Computed values

MACE-MPA-0 (machine-learned potential) gives HfWN2 (P-6m2) a volume of 11 Å³/atom.
PBE+D3 gives In3PAs2 (Imm2) a volume of 28 Å³/atom.
DFT-PBE predicts that ZnTiCSe (Pmm2) has a volume of 18 Å³/atom.
MACE-MPA-0 (machine-learned potential) gives CoNiPtCu3 (P3m1) (SL with (m, n) = (2, 2)) a volume of 13 Å³/atom.
MACE-MPA-0 (machine-learned potential) gives GdScO3 (P3m1) (SL with (m, n) = (3, 3)) a volume of 13 Å³/atom. Experiment gives GdScO3 (Pnma) a volume of 12.47 Å³/atom (diffraction).
DFT-PBE gives ScNb (P-3m1) (SL with (m, n) = (2, 2)) a volume of 21 Å³/atom.
DFT-PBE predicts that In2GaAlP4 (Pmm2) has a volume of 23 Å³/atom.
PET-OMat-S (machine-learned potential) gives AlGaN2 (P3m1) (SL with (m, n) = (1, 1)) a volume of 11 Å³/atom.
DFT-PBEsol predicts that AlGaAs2 (P3m1) (SL with (m, n) = (2, 2)) (remark: doubtful) has a volume of 23 Å³/atom.
r²SCAN+rVV10 predicts that HfZrTi2Nb2N6 (P3m1) (SL with (m, n) = (1, 1)) has a volume of 11 Å³/atom.
DFT-r2SCAN gives LuAuGe (P6_3mc) a volume of 20 Å³/atom. In experiments on it, the volume is 19.68 Å³/atom (diffraction).
DFT-PBEsol predicts that In2BiSbS4 (C2/m) has a volume of 24 Å³/atom.
DFT-PBEsol predicts that PtAu (Cmmm) (SL with (m, n) = (1, 1)) has a volume of 16 Å³/atom.
PET-OMat-S (machine-learned potential) predicts that PdNiGe2 (Pmc2_1) has a volume of 15 Å³/atom.
MACE-MPA-0 (machine-learned potential) predicts that InAlPSb (P3m1) has a volume of 28 Å³/atom.
DFT-PBEsol predicts that Mg3Zn3S2Se4 (P-4m2) (1 + 1 superlattice) has a volume of 23 Å³/atom.
DFT (LDA) predicts that PbBrCl (P-42_1m) (SL with (m, n) = (2, 2)) has a volume of 33 Å³/atom.
DFT-PBE gives NiWNb2Mo4 (P4/nmm) (SL with (m, n) = (2, 2)) a volume of 16 Å³/atom.
DFT-PBEsol gives MgCdSeS (I2_12_12_1) (SL with (m, n) = (1, 1)) a volume of 25 Å³/atom.
PET-OMat-S (machine-learned potential) gives BaSrPt2P2 (P-3m1) a volume of 24 Å³/atom.
PET-MAD-S 1.6 (machine-learned potential) predicts that BaCdAsF (P4/nmm) has a volume of 23 Å³/atom.
MACE-MPA-0 (machine-learned potential) predicts that NaLiTaNbO6 (R3) (SL with (m, n) = (1, 1)) has a volume of 12 Å³/atom.
DFT-PBE gives NbW (Pm-3m) (SL with (m, n) = (1, 1)) a volume of 17 Å³/atom.
MACE-MPA-0 (machine-learned potential) gives GaAlO3 (Cm) a volume of 10 Å³/atom.
optB88-vdW gives NbMoSe2S2 (Pm) (2 + 2 superlattice) a volume of 20 Å³/atom.
PBE+D3(BJ) gives Cd2STe (P3m1) a volume of 30 Å³/atom.
AM05 predicts that ferroelectric LiNbO3 has a volume of 11 Å³/atom. In experiments on it, the volume is 10.62 Å³/atom (diffraction).
DFT-PBE gives MnNiSTe (P3m1) (remark: doubtful) a volume of 18 Å³/atom.
GFN1-xTB (tight binding) gives SnSi (R-3m) a volume of 27 Å³/atom.
SevenNet-l3i5 (machine-learned potential) predicts that TiSnSe4 (I-4) (SL with (m, n) = (1, 1)) has a volume of 33 Å³/atom.
MACE-MPA-0 (machine-learned potential) gives calcite-type ScBO3 a volume of 10 Å³/atom. Measurements on it find a volume of 9.93 Å³/atom (diffraction).
SevenNet-l3i5 (machine-learned potential) gives Co6NiPd (Pmn2_1) (SL with (m, n) = (2, 2)) a volume of 12 Å³/atom.